Computed values

Task: estimate the PBE+D3(BJ) result for ordered W₀.₅Mo₀.₅Te₂ (space group Pm, no. 6).
Answer: unit-cell edge length a 6.298 Å, b 3.481 Å, c-axis length 13.40 Å, ρ 8.934 g/cm^3, mean NN distance 2.737 Å and cell angle beta (conventional cell) 90.31 deg

Q: What does PBEsol give for H12CrAs4Cl2I (space group C2/m)?
A: The ρ is 2.441 g/cm^3, the mean NN distance is 1.700 Å, the unit-cell edge length a is 10.73 Å, the b is 9.478 Å, the c-axis length is 8.040 Å and the cell angle beta (conventional cell) is 110.8 deg.

Task: estimate the LDA result for half-Heusler HfNiSn.
Answer: ρ 10.98 g/cm^3, mean NN distance 2.595 Å, unit-cell edge length a 5.994 Å and Ni-site bond length averaged over the 8 nearest neighbours 2.595 Å
Experiment gives it a density of 10.5 g/cm³ (AgAsMg type, powder, X-ray density) and a = 6.091 Å (powder XRD).

Task: estimate the PBE+U result for LiTl₂CrF₆ (space group Fm3̄m, no. 225).
Answer: largest atomic spin magnetic moment 2.910 μ_B

Q: What does rigid-ion Morse (force field) give for ordered Zr₀.₂₅Ti₀.₇₅O₂ (space group P2/m, no. 10)?
A: The mean atomic volume is 11 A^3/atom.

Q: What does PBEsol give for Rb₂S₃ (space group Cmc2₁, no. 36)?
A: The computed Eg is 1.2 eV.

Q: What does PBE give for ZrMo₂O₈ (space group C2/c, no. 15) (-2% [100] uniaxial strain)?
A: The unit-cell edge length a is 11.27 Å, the b is 8.221 Å, the c-axis length is 7.571 Å, the ρ is 4.587 g/cm^3, the mean NN distance is 1.841 Å and the distance from zirconium to the closest atom in its first coordination shell is 2.125 Å.
Experiment gives ZrMo2O8 (C2/c) a = 11.424, b = 7.93, c = 7.461 Å (single crystal, 293 K, single-crystal X-ray diffraction, on the paper's own axes). Experiment gives unstrained ZrMo2O8 (monoclinic, C2/c) a density of 4.771 g/cm³ (powder, X-ray density, X-ray diffraction).

Q: What does PBE+D3(BJ) give for delafossite AgInO₂ ((0001) plane strained biaxially by +1%)?
A: The E_strain is 1.659 meV/atom and the ⟨σ∥⟩ (tension positive) is 1.829 GPa.